Calculated properties

Within r2SCAN, silver indium gallium sulfide (Ag2In7Ga3S16) in R3m, No. 160 is found to have a mass per unit volume of 4.72 g/cm3 and a cohesive energy of 3.48 eV atom⁻¹.
Within HSE06 (on a learned potential's structures, which DFT didn't relax again where its forces were small, with any size correction from that potential's own relaxations, and in HSE06's lattice), CaBiNiTaO6 in Pc, No. 7 (ion: O, by: vacancy, directions: 1) is found to have a V_O hopping barrier E_mig for the easiest percolating pathway at the HSE06 level of 1.09 eV.
ZnNiF6 in R-3 was studied in HSE06, where its calculated band-gap energy equals 3.7 eV.
Within r2SCAN, silver magnesium indium sulfide (AgMg2InS4) in Cm, No. 8 is found to have a volume of 24 Å^3/atom.
Within r2SCAN, hafnium titanium nitride (HfTi3N) in Pmn21, No. 31 is found to have a Wulff shape elongation of 1.04, a flatness of the crystal's equilibrium form of 1.08, an area fraction of the dominant facet family in the Wulff shape of 38 %, an area-weighted mean surface energy from the Wulff construction of 2.26 J m⁻², a formation energy at a particle size of 5 nm of -0.565 eV atom⁻¹ and a Wulff crystal sphericity of 0.95.
a (110)-oriented intermetallic AcAl3 surface in Cmcm, No. 63 was studied in r2SCAN, where its work function equals 2.8 eV.
Li2Ba2AgAsTe2 in P63/mmc, No. 194 was studied in r2SCAN+rVV10, where its mass per unit volume equals 5.14 g/cm3, its energy above the lowest-energy combination of other phases equals 27 meV/atom and its cohesive energy equals 3.68 eV atom⁻¹.
intermetallic LiCo14Ni6 in P-3m1, No. 164 was studied in r2SCAN, where its mass per unit volume equals 8.73 g/cm3, its energy above the lowest-energy combination of other phases equals 35 meV/atom, its cohesive energy equals 4.54 eV atom⁻¹ and its electronic density of states at the Fermi level N(EF) equals 0.56 per eV per atom.
Within r2SCAN, intermetallic Co4Pt5 in I4/mmm, No. 139 is found to have a net magnetization of 1.1 Bohr magnetons per atom.
Within r2SCAN, Ba12Lu23AgO48 in Pm is found to have a volume of 15 Å^3/atom.
a (111)-oriented monoclinic perovskite bismuth scandium oxide surface was studied in r2SCAN (remark: with the H2O split), where its H2O adsorption energy equals -1.11 eV.
Within HSE06, yttrium manganese sulfide (Y4MnS7) in Cm, No. 8 is found to have a calculated smallest direct band-gap energy Eg,dir of 2.03 eV and a calculated Eg (with SOC) of 1.82 eV.
Within r2SCAN, titanium oxide (Ti9O17) in Cm, No. 8 is found to have an area-weighted mean surface energy from the Wulff construction of 0.60 J m⁻², an area fraction of the dominant facet family in the Wulff shape of 57 %, a flatness of the crystal's equilibrium form of 2.37, a Wulff shape elongation of 1.35, a Wulff crystal sphericity of 0.74 and a formation energy at a particle size of 5 nm of -3.184 eV atom⁻¹.
Within PBEsol, intermetallic Zr2Hg3 in I4/mmm, No. 139 is found to have an E_f of -0.3 eV atom⁻¹.
Within r2SCAN, zinc germanium dinitride (ZnGeN2) in P-62m, No. 189 is found to have a volume of 14 Å^3/atom. In experiments on ZnGeN2 (Pna21), the volume is 11.40 Å³/atom (diffraction).
intermetallic Zr3NiPt2 in Cmcm, No. 63 was studied in r2SCAN, where its volume equals 18 Å^3/atom.
a (0001)-oriented intermetallic Ru5Os3PdPt surface in R3m, No. 160 was studied in r2SCAN (remark: on the Pd side of (0001)), where its r2SCAN activation energy for H2 dissociation from the gas phase equals 0 eV.
Within r2SCAN, intermetallic Ta2W4Mo3 in P4/nmm, No. 129 is found to have an E_f of -0.1 eV atom⁻¹.
Within r2SCAN, beryllium orthosilicate (Be2SiO4) in P-1, No. 2 is found to have a K0 of 185 GPa. When Be2SiO4 (R-3) is measured, the bulk modulus is 201 GPa (high-pressure X-ray diffraction).
gallium(I) iodide (GaI) in Cmcm, No. 63 was studied in HSE06+D3, where its volume equals 29 Å^3/atom.
Within r2SCAN+U+rVV10, a (11-1)-oriented surface of palladium vanadium oxide (PdV2O6) in P-1, No. 2 is found to have a surface energy σ of 0.4 J m⁻².
The (010) surface of RhSb2 in P21/c was studied in r2SCAN+rVV10, where its work function equals 4.7 eV.
Within r2SCAN, strontium yttrium copper fluoride (Sr3Y8CuF32) in P1, No. 1 (remark: the magnetic order is undecided) is found to have a net magnetization of 0.0 Bohr magnetons per atom.
rubidium copper phosphide (Rb2CuP) in Pnma, No. 62 was studied in r2SCAN, where its mass per unit volume equals 3.43 g/cm3 and its cohesive energy equals 2.54 eV atom⁻¹.
Within r2SCAN, calcium nickel indium nitride (CaNi6InN2) in Fm-3m, No. 225 is found to have an E_f of -0.1 eV atom⁻¹.
Within QSGW, B1 barium monotelluride is found to have a lowest direct quasiparticle bandgap at the QSGW level of 3.92 eV.
In6AsP5 in P3m1, No. 156 was studied in r2SCAN+rVV10, where its net magnetization equals 0.0 Bohr magnetons per atom.
Within r2SCAN, the (11-1) surface of TlNbO4 in P2/c is found to have a surface energy σ of 0.8 J m⁻².
Within r2SCAN, Ru2TaO6 in P42/mnm is found to have a calculated band-gap energy of 0.0 eV.
Within r2SCAN, Ba2Zn(BO3)2 in C2/m is found to have a net magnetization of 0.0 Bohr magnetons per atom.
Within r2SCAN, actinium hafnium sulfide (Ac2HfS5) in Pnma, No. 62 is found to have a volume of 24 Å^3/atom.
A (111)-oriented surface of vanadium cobalt boride (VCoB3) in Cmcm, No. 63 (spin-paired calculation) was studied in PBEsol, where its surface energy σ equals 2.9 J m⁻².